hexagonal LuGaO3 (space group P63/mmc, No. 194), -3.6% uniaxial strain along [1-100] | GGA-PBEsol (remark: without LO-TO splitting) | highest zone-center phonon 694 cm⁻¹
rhombohedral NaLiBi2O6 (space group R3, No. 146) | GGA-PBE (remark: without LO-TO splitting) | highest zone-center phonon 582 cm⁻¹
rutile SnO2 (space group P42/mnm), at 12 GPa | GGA-PBEsol (remark: without LO-TO splitting) | highest zone-center phonon 803 cm⁻¹; vs experiment: SnO2 (rutile, P42/mnm) at ambient pressure: highest zone-centre phonon 779.2 cm⁻¹ (powder, Raman)
rhombohedral ordered Sc0.5In0.5N (space group R-3m, No. 166) | GGA-PBEsol (remark: without LO-TO splitting) | highest zone-center phonon 581 cm⁻¹
rhombohedral ordered Ge0.1Si0.9 (space group R3m, No. 160) | Tersoff (force field) (remark: without LO-TO splitting) | highest zone-center phonon 530 cm⁻¹
tetragonal IrCo2 (space group I4/mcm, No. 140) | MACE-MPA-0 (machine-learned potential) (remark: without LO-TO splitting) | highest zone-center phonon 243 cm⁻¹
cubic ordered PbTe0.25Se0.75 (space group Pm-3m, No. 221), -3.6% uniaxial strain along [111], other dimensions held | GFN1-xTB (tight binding) (remark: without LO-TO splitting) | highest zone-center phonon 126 cm⁻¹
tetragonal In2GaSb3 (space group I-4m2, No. 119) | PET-MAD-S 1.6 (machine-learned potential) (remark: without LO-TO splitting) | highest zone-center phonon 202 cm⁻¹
trigonal Se (space group P3121, No. 152), -1.5% biaxial strain in the (0001) plane | PBEsol+D3(BJ) (remark: without LO-TO splitting) | highest zone-center phonon 197 cm⁻¹; vs experiment: unstrained Se (trigonal selenium, P3121): highest zone-centre phonon 237 cm⁻¹ (single crystal, A1, Raman)
w-BN (space group P63mc), -1% biaxial strain in the (10-10) plane | GGA-PBE (remark: without LO-TO splitting) | highest zone-center phonon 1127 cm⁻¹; vs experiment: unstrained BN (hexagonal, AA' stacking, P63/mmc): highest zone-centre phonon 1366 cm⁻¹ (Raman spectroscopy)
hexagonal ZrMoS4 (space group P-6m2, No. 187), -1.6% biaxial strain in the (0001) plane | GFN1-xTB (tight binding) (remark: doubtful: it relaxed to a cell whose proportions differ from the given one's by over 8%; without LO-TO splitting) | highest zone-center phonon 378 cm⁻¹
hexagonal Co2AuNiAs2 (space group P-62m, No. 189) | PET-OMat-S (machine-learned potential) (remark: without LO-TO splitting) | highest zone-center phonon 264 cm⁻¹
cubic SnZn3Hf4O12 (space group Im-3, No. 204) | MACE-MPA-0 (machine-learned potential) (remark: without LO-TO splitting) | highest zone-center phonon 718 cm⁻¹
thortveitite-type In2Ge2O7 (space group C2/m, No. 12), -2% uniaxial strain along [010] | GGA-PBEsol (remark: without LO-TO splitting) | highest zone-center phonon 977 cm⁻¹
anatase-type ZrO2 (space group I41/amd, No. 141) | GGA-PBEsol (remark: without LO-TO splitting) | highest zone-center phonon 618 cm⁻¹; vs experiment: ZrO2 (monoclinic, P21/c): highest zone-centre phonon 753 cm⁻¹ (powder, Raman spectroscopy)
rhombohedral LiBiO3 (space group R-3, No. 148), on the lattice of LiNbO3 | MACE-MPA-0 (machine-learned potential) (remark: without LO-TO splitting) | highest zone-center phonon 584 cm⁻¹
HfSiO4 (space group Cmmm) | DFT-LDA (remark: without LO-TO splitting) | highest zone-center phonon 871 cm⁻¹; vs experiment: HfSiO4 (I41/amd): highest zone-centre phonon 1022 cm⁻¹ (powder, Raman spectroscopy)
zinc-blende GaP (space group F-43m, No. 216), -3% biaxial strain in the (001) plane, other dimensions held | PBEsol+D3(BJ) (remark: without LO-TO splitting) | highest zone-center phonon 409 cm⁻¹; vs experiment: unstrained GaP (F-43m): highest zone-centre phonon 364.2 cm⁻¹ (far-infrared ellipsometry)
rhombohedral ordered MgSe0.4Te0.6 (space group R3m, No. 160) | PET-OMAD-S (machine-learned potential) (remark: without LO-TO splitting) | highest zone-center phonon 307 cm⁻¹
trigonal YInAl2O6 (space group P-3m1, No. 164), on the lattice of ScInAl2O6 | GGA-PBEsol (remark: without LO-TO splitting) | highest zone-center phonon 835 cm⁻¹
hexagonal PdNi5 (space group P-6m2, No. 187) | EAM (force field) (remark: without LO-TO splitting) | highest zone-center phonon 297 cm⁻¹
CsCl-type SiRu | PET-OMat-S (machine-learned potential) (remark: without LO-TO splitting) | highest zone-center phonon 230 cm⁻¹
hexagonal Hf4AlGeC2 (space group P-6m2, No. 187) | PET-OMat-S (machine-learned potential) (remark: without LO-TO splitting) | highest zone-center phonon 585 cm⁻¹
monoclinic Ti3V3C2N4 (space group C2/m, No. 12) | GFN1-xTB (tight binding) (remark: without LO-TO splitting) | highest zone-center phonon 569 cm⁻¹
tetragonal Sc5GaN6 (space group P4/mmm, No. 123), on the lattice of Sc5InN6 | r²SCAN (remark: without LO-TO splitting) | highest zone-center phonon 682 cm⁻¹
wurtzite AgBr | GGA-PBEsol (remark: without LO-TO splitting) | highest zone-center phonon 146 cm⁻¹; vs experiment: AgBr (Fm-3m): highest zone-centre phonon 85 cm⁻¹ (25 K, far-infrared reflection)
pyrite FeS2 | GGA-PBE (remark: without LO-TO splitting) | highest zone-center phonon 427 cm⁻¹; vs experiment: highest zone-centre phonon 430 cm⁻¹ (pyrite, cubic, single crystal, 300 K, micro-Raman)
rhombohedral Co4PtNi2Al (space group R-3m, No. 166) | PET-OMat-S (machine-learned potential) (remark: without LO-TO splitting) | highest zone-center phonon 389 cm⁻¹
rhombohedral LiScS2 (space group R-3m, No. 166), -3% biaxial strain in the (0001) plane | PET-OMAD-S+D3(BJ) (machine-learned potential) (remark: without LO-TO splitting) | highest zone-center phonon 402 cm⁻¹
YScAlN3 (space group P3m1) | PET-OMat-S+D3(BJ) (machine-learned potential) (remark: without LO-TO splitting) | highest zone-center phonon 668 cm⁻¹
rhombohedral CdAl4As4S (space group R3m, No. 160) | PET-OMat-S (machine-learned potential) (remark: without LO-TO splitting) | highest zone-center phonon 439 cm⁻¹
hexagonal Ge3Sb4 (space group P63/m, No. 176) | PET-MAD-S 1.6 (machine-learned potential) (remark: without LO-TO splitting) | highest zone-center phonon 219 cm⁻¹